Computed values

At the DFT-PBEsol level, GeSi$_{5}$ (Imm2) (remark: doubtful) shows a conduction-band effective mass of 0.27 m_e.
At the revTPSS level, Hf2CoNiSi2 (R3m) (remark: doubtful: it includes the strain energy of another functional's geometry) shows a formation energy per atom of -0.69 eV/atom.
At the GFN1-xTB (tight binding) level, B$_{4}$AlP$_{4}$As (Imm2) shows a V/N of 13.8 A^3/atom.
At the DFT-PBEsol level, Hf$_{3}$Ni$_{2}$Si$_{3}$ (Cmcm) (biaxially strained by +1.2% in the (100) plane) shows an a-axis length of 3.773 Å, a unit-cell edge length b of 9.850 Å, a lattice parameter c of 12.96 Å, a mass per unit volume of 10.16 g/cc, a mean distance to the closest neighbouring atom of 2.441 Å and a shortest Hf–X distance (X in the first shell) of 2.692 Å. In experiments on Hf3Ni2Si3 (Cmcm), a = 3.831, b = 9.862, c = 13.003 Å (diffraction, on the paper's own axes). In experiments on unstrained Hf3Ni2Si3 (orthorhombic, Cmcm), the density is 9.97 g/cm³ (X-ray density, X-ray diffraction).
At the DFT-r2SCAN level, TaPt2Si3 (Pmc21) (on the lattice of VPt2Si3) shows a mean distance to the closest neighbouring atom of 2.422 Å and an average distance from the Ta site to its 10 nearest neighbors of 2.658 Å.
According to DFT-PBEsol, Ga$_{2}$CS (P3m1) has a hole effective mass (harmonic mean over directions) of 0.315 m_e, a Voigt–Reuss–Hill shear modulus of 54.82 GPa, a Young's modulus (Voigt–Reuss–Hill average) of 138.3 GPa, a stiffness matrix element C11 of 217.1 GPa, a stiffness matrix element C12 of 70.94 GPa and a stiffness matrix element C13 of 35.07 GPa.
At the WC level, LiCd (Fd$\bar{3}$m) (keeping the LiAl lattice) (remark: without LO-TO splitting) shows a top zone-centre optical mode of 410 1/cm.
According to HSE06@PBE, LaSbIn2O6 (P-3m1) (at 1.5 GPa) has a computed band gap of 1.67 eV.
According to PET-MAD-S 1.6 (machine-learned potential), Zr2TiVSi4 (Pmmm) has a V/N of 15.9 A^3/atom.
At the DFT-PBEsol level, ordered AlAs$_{0.5}$Sb$_{0.5}$ (P$\bar{4}$m2) (remark: without LO-TO splitting) shows a top zone-centre optical mode of 356 1/cm.
According to DFT-PBE, ordered Mg$_{0.5}$Cd$_{0.5}$Te (P$\bar{4}$m2) (under uniaxial strain of -1.6% in the [001] direction) (remark: without LO-TO splitting) has a top zone-centre optical mode of 245 1/cm.
According to DFT-r2SCAN, a sheet of indium monoselenide has a formation energy per atom of -0.66 eV/atom.
According to HSE06@PBE, Rb$_{2}$PtC$_{2}$ (P$\bar{3}$m1) has a computed band gap of 1.88 eV.
According to rVV10, SnCdSeTe (R3m) has a V/N of 28.8 A^3/atom.
At the DFT-PBEsol level, antiperovskite Na$_{3}$OCl shows a V/N of 18.0 A^3/atom. When it is measured, the volume is 18.18 Å³/atom (diffraction).
At the DFT-PBE level, ordered Si$_{2.5}$Ge$_{0.5}$C$_{2}$ (I$\bar{4}$) (+1% biaxial (001) strain at constant perpendicular cell length) shows an E$_{strain}$ of 2.951 meV per atom and a mean biaxial stress (tension positive) of 3.803 GPa.
According to DFT-PBEsol, α-cristobalite silica (P4$_{1}$2$_{1}$2) (remark: doubtful: it includes the strain energy of another functional's geometry) has a structural energy difference relative to the I$\bar{4}$2d form of 2.58 meV per atom.
According to mBJ, MnZnSe$_{2}$ (Cm) has a maximum atom-resolved spin moment of 4.278 Bohr magnetons.
At the DFT-PBEsol level, ordered Ge$_{0.25}$Si$_{0.75}$O$_{2}$ (C2) shows a formation energy per atom of -2.58 eV/atom.
According to DFT-PBEsol, Sr2HfZrO6 (Amm2) has a computed band gap of 3.54 eV.
According to DFT-PBE, a sheet of PdTa2S4Se2 (+1% biaxial strain in its plane) has a density of electronic states g(E) within roughly 0.2 eV on either side of the Fermi level of 0.135 states/eV per atom, an E$_{strain}$ of 2.055 meV per atom and a mean normal membrane stress (tension positive) of 1.107 N/m.
According to DFT-PBE, wurtzite MgTe (P63mc) (+0.5% biaxial strain in the (0001) plane) has a V/N of 34.7 A^3/atom. In the lab, unstrained MgTe (P63mc) shows a volume of 33.00 Å³/atom (diffraction).
According to CHGNet 0.3.0 (machine-learned potential), Ba2TiNbS6 (P-3m1) (-2.4% uniaxial strain along [1-100]) (remark: doubtful: this method may have relaxed the cell to another structure than the given one) has an E$_{strain}$ of -1.660 meV per atom and a uniaxial stress (+ tensile, − compressive) of -0.872 GPa.
According to PET-MAD-S 1.6 (machine-learned potential), In$_{2}$AlGaO$_{6}$ (R3) (biaxially strained by -1% in the (0001) plane) has a V/N of 10.5 A^3/atom.